Computed values

We ran HSE on Ga3AlPAs3 (space group Pmm2, #25) (+3% uniaxial strain along [100]) and found that its calculated band gap is 1.7 eV.

When SrCd2N2 (space group P-3m1, #164) is calculated with DFT-LDA, the calculated band gap is 0.0 eV.

When HfFe4Zn2Ge (space group P4/mmm, #123) is calculated with DFT-LDA, the calculated band gap is 0.0 eV.

When KFeAlH6 (space group P312, #149) (on the lattice of KOsAlH6) is calculated with HSE, the calculated band gap is 3.5 eV.

When CuAgC4N6 (space group Amm2, #38) (+2% biaxial strain in the (001) plane) is calculated with GGA-PBEsol, the calculated band gap is 2.2 eV.

We ran vdW-DF2 on Mo4Se5Te3 (space group P3m1, #156) and found that its calculated band gap is 0.0 eV.

We ran HSE12 on K4AuCuAsP (space group Cm, #8) and found that its calculated band gap is 1.9 eV.

When SrAu2 (space group P6/mmm, #191) is calculated with HSE12s, the calculated band gap is 0.0 eV.

Experiment gives B (β, R-3m) a band gap of 1.5 eV (300 K). When α-boron is calculated with HSE, the calculated band gap is 2.0 eV.

We ran HSE on MgIn2SnN4 (space group I-42m, #121) (on the lattice of MgIn2GeN4) and found that its calculated band gap is 1.7 eV.

When C16H8N2 (space group P-1) (at 1.5 GPa) is calculated with DFT-LDA, the calculated band gap is 1.3 eV.

We ran HSE on Cs2Cu2ZrTe4 (space group C222, #21) and found that its calculated band gap is 1.6 eV.

We ran DFT-LDA on RbAuF6 (space group R-3m, #166) and found that its calculated band gap is 2.3 eV.

We ran GGA-PBEsol on MgCu2SiSSe3 (space group Cm, #8) (+0.8% biaxial strain in the (001) plane) and found that its calculated band gap is 1.0 eV.

We ran DFT-LDA on In4AsPSb2 (space group I-4, #82) (+0.75% shear strain between [001] and [110]) and found that its calculated band gap is 0.0 eV.

When Fe (Im-3m) is measured, the band gap is 0 eV (a metal, no gap). When iron (space group Fm-3m, #225) (spins up-up-down-down) is calculated with AM05, the calculated band gap is 0.0 eV.

Experiment gives unstrained NaF (Fm-3m) a band gap of 11.5 eV. We ran GW (G0W0@LDA) on villiaumite (sodium fluoride) (+0.8% biaxial strain in the (001) plane) and found that its calculated band gap is 11.0 eV.

When Mo4AgGeC2 (space group P-6m2, #187) is calculated with HSE, the calculated band gap is 0.0 eV.

We ran GGA-PBEsol on Al6AsP5 (space group Cm, #8) (+2% uniaxial strain along [001], other dimensions held) and found that its calculated band gap is 1.4 eV.

We ran DFT-LDA on AgAuB2S4 (space group I-4, #82) and found that its calculated band gap is 1.6 eV.

We ran DFT-LDA on CoNiCuAl2 (space group P3m1, #156) (at 6 GPa) and found that its calculated band gap is 0.0 eV.

We ran DD-r2SCANH on C10H8N2Se2 (space group P21/c, #14) (on the lattice of C10H8N2S2) and found that its calculated band gap is 4.1 eV.

When In6AsSb5 (space group Pmm2, #25) is calculated with MGGAC, the calculated band gap is 0.8 eV.

When SbAs3Te6 (space group P21/m) (+3.6% biaxial strain in the (001) plane, other dimensions held) is calculated with GGA-PBEsol (remark: doubtful: it relaxed to a cell whose proportions differ from the given one's by over 8%), the calculated band gap is 0.2 eV.